a fit to the RPA's screening (on r2SCAN's bands) predicts that LiPrS₂ [No. 166] has an inverse range of the screening of 1.22 Å⁻¹.
Experimentally, Ru (P63/mmc) has a volume of 13.57 Å³/atom (diffraction). DFT (r2SCAN) predicts that Ru has a volume of 13 Å³ per atom.
r2SCAN+rVV10 predicts that CaSbO₂I [No. 63] has a volume of 20 Å³ per atom.
DFT (r2SCAN) predicts that Fe3Co4Ga [P4/mmm] has a shear modulus of 115 GPa and a Young's modulus of 291 GPa.
r2SCAN+U gives Gd2MoO6 [C2/c] a bulk modulus of 120 GPa.
Experimentally, LaOs2 (Fd-3m) has a volume of 19.29 Å³/atom (diffraction). DFT (r2SCAN) predicts that C15 LaOs2 [Fd-3m] has a volume of 19 Å³ per atom.
hybrid DFT (HSE06) gives Li₂SrBr₄ [No. 12] a calculated least direct gap of 5.79 eV.
DFT (r2SCAN) gives CoNi₂Sn₄ [No. 12] a magnetic moment of 0.0 μB per atom.
DFT (r2SCAN) gives the (10-17) surface of Ti5TaOs4 [R-3m] a surface energy of 3.0 J/m².
derived from a Pourbaix diagram (r2SCAN, with tabulated energies of ions and oxides) gives Ta8CN7 [Fm-3m] a largest driving force per N atom to decompose in water at pH 1 from −0.5 to 0 V of 3.75 eV.
DFT (r2SCAN) gives WNi2 [Immm] a magnetic moment of 0.0 μB per atom.
hybrid DFT (HSE06) gives Bi₂CoFeO₆ [No. 99] a calculated band gap of 2.7 eV.
r2SCAN+rVV10 gives ZnTiNb₂O₈ [No. 3] a formation energy of -2.9 eV per atom.
hybrid DFT (HSE06) predicts that V₉O₂₂ [No. 11] has a calculated band gap of 0.0 eV.
r2SCAN+rVV10 predicts that the (10-12) surface of Ho2CTe [P63/mmc] has a work function of 2.9 eV.
DFT (r2SCAN) predicts that HfTa₅Mo₆ [No. 71] has a calculated band gap of 0.0 eV.
DFT (r2SCAN) predicts that CaPtGa [No. 62] (spin-restricted) has a density of 8.52 g/cm³, a cohesive energy of 4.52 eV/atom and a states at Fermi level of 0.547 per eV per atom.
hybrid DFT (HSE06) gives K₂Na₄Be₂O₅ [No. 136] a calculated band gap of 4.1 eV.
diffusion Monte Carlo on cohesion (with LDA's fixed nodes, against r2SCAN) gives Mg₃BN₃ [No. 194] a correction by diffusion Monte Carlo to the cohesive energy of -0.08 eV per atom.
DFT (r2SCAN) predicts that the (010) LuNiC₂ surface [No. 8] (spin-restricted) has a surface energy of 2.0 J/m².
DFT (r2SCAN) gives PbMgO₃ [No. 148] a density of 7.61 g/cm³, an energy above competing phases of 21 meV/atom and a cohesive energy of 4.38 eV/atom.
DFT (r2SCAN) predicts that the (100) Sc₂NbNi₉ surface [No. 123] has a surface energy of 2.4 J/m².
DFT (r2SCAN) predicts that benitoite-type KCaP₃O₉ has a bulk modulus of 47 GPa.
DFT (r2SCAN) gives Pd₂AuIn₂ [No. 36] a magnetic moment of 0.0 μB per atom.